We ran DFT (PBE) on La3Co3Sb4 (space group I-43d) and found that its lattice constant a is 9.781 Å.

When Co$_4$WNb (space group F$\bar{4}$3m) is calculated with DFT (PBEsol) (remark: doubtful), the magnetic moment is 0.00 μB/atom.

When AgSbS$_2$ (space group R3m) is calculated with r2SCAN meta-GGA, the calculated smallest direct gap is 1.286 eV. As measured, AgSbS2 (miargyrite, monoclinic, Cc) has a band gap of 1.72 eV (powder, diffuse reflectance spectroscopy).

We ran DFT (PBEsol) on In$_2$AuSb$_2$ (space group C2/c) and found that its density is 9.099 g/cm³, its mean distance to the nearest neighbour is 2.836 Å, its lattice constant a is 11.79 Å, its lattice constant b is 6.405 Å, its lattice constant c is 6.511 Å and its β of the conventional cell is 95.80 °.

When TaPb$_2$FeO$_6$ (space group Fm$\bar{3}$m) is calculated with DFT (PBE) (remark: doubtful), the electron effective mass is 0.90 m_e.

We ran DFT (PBE) on Zn$_8$Fe$_4$Tm (space group Fmm2) and found that its volume is 14.7 Å³/atom.

We ran PET-OMAD-S (machine-learned potential) on Sn$_2$CSi (space group R3m) (+1% biaxial strain in (0001), no Poisson relaxation) and found that its energy relative to the unstrained cell is 2.177 meV/atom and its mean in-plane stress, positive in tension is 1.627 GPa.

We ran GFN1-xTB (tight binding) on Bi$_3$SbTe$_6$ (space group R3m) (-1% (001) biaxial strain) and found that its energy relative to the unstrained cell is 1.124 meV/atom and its mean in-plane stress, positive in tension is -0.588 GPa.

We ran GFN1-xTB (tight binding) on a sheet of Pt$_4$SnSe$_{10}$ (ε$_{biax}$ = +2% in plane) and found that its energy relative to the unstrained cell is 7.085 meV/atom and its mean in-plane stress, positive in tension is 1.392 N/m.

When SnAgCoMn (space group F$\bar{4}$3m) is calculated with SCAN (remark: doubtful), the volume is 16.1 Å³/atom.

We ran DFT-LDA on B$_2$NP (space group R3m) (remark: doubtful: the gap is so narrow that the bands may be inverted) and found that its electron effective mass is 0.40 m_e.

When t-ZrO$_2$ (-0.75% (110) biaxial strain) is calculated with DFT (PBEsol), the energy relative to the unstrained cell is 1.764 meV/atom and the mean in-plane stress, positive in tension is -3.253 GPa.

When NiPtTi$_2$Si$_2$ (space group P2$_1$/m) is calculated with DFT (PBEsol) (remark: doubtful: the average over energy may be far from the value at the Fermi level itself, and can even change the other way), the density of states within about 0.4 eV of the Fermi level is 0.515 states/eV per atom.

We ran r2SCAN meta-GGA on NbSiAs (space group P4/nmm) and found that its elastic constant C33 is 319.8 GPa, its elastic constant C44 is 66.30 GPa, its Poisson's ratio (Hill average) is 0.250, its longitudinal speed of sound in a polycrystal is 6.554 km/s, its transverse speed of sound in a polycrystal is 3.782 km/s and its elastic Debye temperature is 494.4 K.

When Li2N2S3O3 (space group C2) (+1% uniaxial strain along [100]) is calculated with DFT-LDA, the volume is 12.6 Å³/atom.

When W2Mo2S7Se (space group Pm) is calculated with GFN1-xTB (tight binding) (remark: without LO-TO splitting), the highest zone-center phonon is 430 cm-1.